Benchmark for CaCu5-type SrCu5

Lattice constant c: calculated: r2SCAN 3.968 Å; PBEsol 3.957 Å | expt.: 4.058 Å (diffraction)
Volume: calculated: RPBE 17.15 Å³/atom; optB86b-vdW 15.81 Å³/atom; LDA 14.8 Å³/atom; PET-OMAD-S (machine-learned potential) 15.3 Å³/atom; AM05 15.35 Å³/atom; r2SCAN 15.67 Å³/atom; PET-OMat-S (machine-learned potential) 16.08 Å³/atom; PBEsol 15.32 Å³/atom; PBE 16.36 Å³/atom | expt.: 16.21 Å³/atom (diffraction)
Lattice constant a: calculated: PBEsol 5.182 Å; r2SCAN 5.244 Å | expt.: 5.261 Å (diffraction)